Computed values

We ran r2SCAN+rVV10 on C14H16N2S2 [P2_1/c] and found that its C–H nearest-neighbor distance is 1.08 Å, its C–N nearest-neighbor distance is 1.28 Å, its first-neighbor distance r(C–C) is 1.36 Å and its C–S nearest-neighbor distance is 1.71 Å. When CdZnSeS [P3m1] is calculated with HSE06 hybrid DFT, the computed bandgap energy is 2.24 eV. Experiment gives Cd0.5Zn0.5S0.5Se0.5 (wurtzite, P63mc) a band gap of 2.43 eV (film, 300 K, optical transmission).